1. K4IBrCl2F4 in No. 38: HSE06 computed band gap Eg 3.42 eV
2. In3Al2N4As in No. 8: PBEsol computed band gap Eg 0.00 eV
3. lithium stannate(100) in No. 36, 5.0 Å thick layer: HSE06@PBE computed band gap Eg 4.13 eV
4. YPd2Zn4 in No. 136: HSE06 computed band gap Eg 0.00 eV
5. K2MgH4 in I4/mmm, (001) surface, 13.4 Å film: HSEsol computed band gap Eg 3.56 eV
6. CaCu2In in No. 51: r2SCAN computed band gap Eg 0.00 eV
7. Sn4S5 in I4/m, (001) surface, 5.5 Å film: HSE06 computed band gap Eg 0.00 eV
8. Ti2VSi3 in Amm2: HISS computed band gap Eg 0.00 eV
9. Zr2MoAu(110) in No. 123, 4.8 Å thick layer: HSE03+SOC computed band gap Eg 0.00 eV
10. Ge5Si(010) in No. 11, slab thickness 8.0 Å, H-passivated: HISS computed band gap Eg 2.06 eV
11. GdPdSn in No. 189: r2SCAN computed band gap Eg 0.00 eV
12. InGa4P2As3 in I-4m2, (100) surface, 4.0 Å film: PBEsol computed band gap Eg 1.39 eV
13. BaCo2Ga5 in No. 71: r2SCAN+rVV10 computed band gap Eg 0.00 eV
14. Cr2InCl6(10-11) in No. 162, 12.7 Å thick layer: HSE06 (remark: doubtful) computed band gap Eg 0.40 eV
15. Cu2SiSe3 in No. 9: revPBE0 computed band gap Eg 2.23 eV
16. double perovskite barium calcium tungstate in No. 225: PBEsol computed band gap Eg 2.83 eV [experiment: Ba2CaWO6 (I4/m): band gap = 3.6 eV (powder, diffuse reflectance)]
17. MnGaGe(001) in No. 139, 11.5 Å thick layer: HSE06 computed band gap Eg 0.00 eV
18. Rh2Pd3, (0001) surface slab, parent-cubic {111} orientation, thickness of about 11 Å, with replacement of the outermost rhodium by cobalt: HISS computed band gap Eg 0.00 eV
19. Sr4SbBr5 in No. 12: HSE06 computed band gap Eg 2.22 eV
20. Sr3Rh4Zn2, (001) surface slab, ~8 Å thick, indexed on the ordered crystal's axes, outermost Rh replaced by Pt: WC+SOC computed band gap Eg 0.00 eV
21. Pt5Ni(10-10) in No. 189, 16.3 Å thick layer: r2SCAN computed band gap Eg 0.00 eV
22. Hf2Zr7(10-10) in No. 189, 22.4 Å thick layer: HSE12s computed band gap Eg 0.00 eV
23. RaPtCl6 in No. 166: PBEsol computed band gap Eg 1.46 eV
24. AuZnGe in F-43m, (110) surface, 4.3 Å film: HSE06 computed band gap Eg 0.00 eV
25. ordered Sn0.2Ge0.8Te(010) in No. 8, 4.2 Å thick layer: HSE06@PBE computed band gap Eg 0.71 eV
26. SrNiSnPb2 in No. 107: PBEsol computed band gap Eg 0.00 eV
27. Hf5Mn4Ga in P4/mmm, (110) surface, 8.9 Å film: HISS computed band gap Eg 0.00 eV
28. CaSb(11-20) in No. 160, 4.8 Å thick layer: HSE06 computed band gap Eg 0.95 eV
29. MgIrCoAl(110) in No. 216, 12.6 Å thick layer: r2SCAN computed band gap Eg 0.00 eV
30. YGeS in No. 129: HISS+SOC computed band gap Eg 0.00 eV
31. Y6In5Ga(100) in No. 65, 7.8 Å thick layer: PBEsol computed band gap Eg 0.00 eV
32. SrFeB in No. 129: HSEsol computed band gap Eg 0.00 eV